How well do first-principles methods describe C5H5CoN5O3 (P-1)?

Volume. Calculations give 9.48 Å³/atom with r²SCAN+rVV10. Measurements give 9.97 Å³/atom (294 K, diffraction) and 10.08 Å³/atom (150 K, diffraction).